Volume, by material and method

CsMnCl3·2H2O (Pcca). Measurements give 17.04 Å³/atom (293 K, diffraction). Calculations give 17.28 Å³/atom with r²SCAN+U.

CsK2BiCl6 (C2/c). In the lab it is 31.78 Å³/atom (diffraction). Calculations give 30.84 Å³/atom with r²SCAN+rVV10.

Ag6Si2O7 (C2/m). Measurements give 14.11 Å³/atom (diffraction). Calculations give 15.02 Å³/atom with MACE-MPA-0 (machine-learned potential), 14.21 Å³/atom with r2SCAN meta-GGA and 13.9 Å³/atom with DFT (PBEsol).

Cu3B2O6 (P-1). In the lab it is 10.25 Å³/atom (diffraction). Calculations give 9.93 Å³/atom with r²SCAN+U+rVV10.